Simulation summary

We ran GGA-PBEsol on orthorhombic Cs₄AuH₃ (space group Pmm2, no. 25) and found that its volume per atom is 35.1 Å^3/atom. We ran GGA-PBEsol on orthorhombic BaZnGa₂ (space group Cmcm, no. 63) and found that its volume per atom is 23.2 Å^3/atom. We ran GGA-PBEsol on hexagonal Sc₂TiO (space group P6₃/mmc, no. 194) ((0001) plane strained biaxially by +1%) and found that its volume per atom is 15.7 Å^3/atom. We ran GGA-PBEsol on orthorhombic SrPd₆Bi (space group Cmmm, no. 65) and found that its volume per atom is 17.2 Å^3/atom. We ran r²SCAN on orthorhombic Nb₆MoCu₅ (space group Immm, no. 71) and found that its volume per atom is 15.3 Å^3/atom. We ran AM05 on Li2AgF3 (space group P-3m1) (at 1.5 GPa) and found that its volume per atom is 10.0 Å^3/atom. We ran HSE on Heusler ScPt₂Al and found that its volume per atom is 16.0 Å^3/atom. We ran r²SCAN on triclinic La₄Y₂Ge₃Se₃ (space group P1̄, no. 2) and found that its volume per atom is 28.5 Å^3/atom. In the lab, ZrO2 (P21/c) shows a volume of 11.72 Å³/atom (diffraction). We ran optB88-vdW on anatase-type zirconium oxide (space group I4₁/amd, no. 141) and found that its volume per atom is 14.6 Å^3/atom. In experiments on unstrained AlAs (F-43m), the volume is 22.67 Å³/atom (diffraction). When WZ aluminum arsenide (-2% strain applied along the [0001] axis) is calculated with GGA-PBEsol, the volume per atom is 22.6 Å^3/atom. Experiment gives C6H4BClF3NO2 (C2/c) a volume of 12.17 Å³/atom (120 K, diffraction). When monoclinic C₆H₄BClF₃NO₂ (space group C2/c, no. 15) is calculated with rVV10, the volume per atom is 11.5 Å^3/atom. We ran TM on trigonal tungsten semicarbide (space group P3̄1m, no. 162) and found that its volume per atom is 12.4 Å^3/atom.